| compound | symmetry | system | lab value | method | result |
|---|---|---|---|---|---|
| In₂Al₂NAs₃ | Cmmm | - | - | r²SCAN | density ρ 5.899 g/cm^3; avg. NN distance r_NN 2.498 Å; a-axis lattice constant 7.645 Å; lattice parameter b 10.30 Å; cell length c 3.734 Å; average distance from the N site to its 6 nearest neighbors 2.464 Å |
| Sr₃HfFe₂O₉ | P4/mmm | - | - | r²SCAN | density ρ 6.302 g/cm^3; avg. NN distance r_NN 2.092 Å; a-axis lattice constant 3.973 Å; cell length c 11.64 Å; average distance from the Hf site to its 6 nearest neighbors 2.017 Å |
| MnCoPtAl | F4̄3m | biaxially strained by +0.5% in the (110) plane | - | PBEsol | density ρ 10.74 g/cm^3; avg. NN distance r_NN 2.556 Å; smallest first-neighbour distance of aluminum 2.555 Å; longest Al–neighbour distance in the first coordination sphere 2.575 Å; lattice strain perpendicular to the (110) planes -0.387 % |
| Au₃CoIn₂ | P3m1 | - | - | PBEsol | density ρ 13.76 g/cm^3; avg. NN distance r_NN 2.742 Å; a-axis lattice constant 3.088 Å; cell length c 12.85 Å; average distance from the Co site to its 6 nearest neighbors 2.624 Å |
| Ba₂Zn₇Tl | P4̄m2 | - | - | r²SCAN | density ρ 6.741 g/cm^3; avg. NN distance r_NN 2.830 Å; a-axis lattice constant 4.593 Å; cell length c 10.94 Å; average distance from the Tl site to its 4 nearest neighbors 2.778 Å |
| Sn₄SbAs₂ | P1 | - | - | PBEsol | density ρ 6.016 g/cm^3; avg. NN distance r_NN 2.729 Å; a-axis lattice constant 7.332 Å; lattice parameter b 7.373 Å; cell length c 8.218 Å |
| Ni₄V₂Ge₅ | Ibam | - | - | r²SCAN | density ρ 7.758 g/cm^3; avg. NN distance r_NN 2.398 Å; a-axis lattice constant 6.982 Å; lattice parameter b 16.99 Å; cell length c 5.050 Å; average first-shell bond length around the Ni site 2.741 Å |
| Cd2EuSb2 | P-3m1 | - | a = 4.693, c = 7.707 Å (trigonal, single crystal, single-crystal X-ray diffraction) | PBEsol | density ρ 7.247 g/cm^3; avg. NN distance r_NN 2.940 Å; a-axis lattice constant 4.701 Å; cell length c 7.427 Å; average distance from the Cd site to its 11 nearest neighbors 3.425 Å |